PBEsol+DMFT at 600 K, paramagnetic gives rhombohedral LiMn2SbO6 (space group #146) (double counting: following, kelvin: 600) a paramagnet's gap by DMFT of 3.0 eV, a paramagnet's largest lasting local moment along one axis by DMFT of 4.8 μB and a largest instantaneous local moment along one axis by DMFT of 4.82 μB.
r2SCAN+rVV10 gives monoclinic FeVF6 (space group #13) a largest atomic moment of 3.95 μB, a magnetisation of 0.00 T and a lead of parallel spins over the best other order of -101 meV per magnetic atom.
r2SCAN meta-GGA predicts that cubic Mn6IrGe (space group #225) (remark: the magnetic order is undecided) has a net magnetic moment of 0.84 μB/atom.
r2SCAN meta-GGA predicts that orthorhombic Cs2IrH5 (space group #42) has a formation energy of -0.29 eV/atom.
r2SCAN meta-GGA gives rhombohedral RbSnCl3 (space group #160) a volume of 35.3 Å³/atom.
HSE06 hybrid DFT gives tetragonal Mg3WN4 (space group #121) a calculated least direct gap of 4.40 eV.
r2SCAN meta-GGA predicts that monoclinic HfO2 (space group #12) has a volume of 17.3 Å³/atom. Experimentally, HfO2 (P21/c) has a volume of 11.53 Å³/atom (diffraction).
DD-RSH-CAM with spin-orbit coupling predicts that monoclinic Mg2HgF6 (space group #12) has a calculated excess of the least direct gap over the band gap by DD-RSH-CAM of 0.04 eV.
r2SCAN+rVV10 gives Cs2MgRu(CN)6 (space group Fm-3m) a lowest optical vibration at Γ of -31 cm⁻¹ and a highest vibration at Γ, with the longitudinal shift of 2218 cm⁻¹.
r2SCAN+rVV10 gives tetragonal double perovskite Sr2CdWO6 (space group #87) a net magnetic moment of 0.00 μB/atom.
DFT (PBE) predicts that orthorhombic ScNiGe (space group #62) has a calculated band gap of 0.00 eV.
r2SCAN+D4 gives BiSb3Te6 (space group R3m) a volume of 33.7 Å³/atom.